| compound | space group | system | functional | remark | result | experiment |
|---|---|---|---|---|---|---|
| Ta5Fe | No. 123 | -1.2% isotropic strain within the (100) plane | EAM (force field) | - | softest optical mode frequency at q = 0 (negative if unstable) 62.97 1/cm | - |
| Ni | No. 223 | - | r²SCAN+rVV10 | - | volume 10.6 Å3/atom | Ni (Fm-3m): volume = 10.94 Å³/atom (293 K, diffraction) |
| TiSi4C5 | R3m | - | PET-OMat-S+D3(BJ) (machine-learned potential) | - | bulk elastic modulus 202 GPa | - |
| Cs3InP2 | No. 72 | - | MACE-MPA-0 (machine-learned potential) | - | Voigt–Reuss–Hill shear modulus 6.92 GPa; E_Hill 17.79 GPa; Poisson's ratio (Hill) 0.286; longitudinal wave velocity of the polycrystalline aggregate 2.375 km/s; vt (polycrystal) 1.301 km/s; Debye temperature ΘD from the average sound velocity 127.4 K | - |
| RhCuAl2 | P4/mmm | - | r2SCAN | without LO-TO splitting | highest Γ-point phonon frequency 336 1/cm | - |
| Ba2AlSi3 | Imm2 | on the lattice of Ca2AlSi3 | PBEsol+SOC | - | density of states within about 0.2 eV of the Fermi energy 0.466 states/eV per atom | - |
| Y2Se3 | C2/m | - | PET-OMat-S (machine-learned potential) | - | volume 29.1 Å3/atom | - |
| CsCdBiBr6 | No. 149 | - | r2SCAN | - | volume 42.0 Å3/atom | - |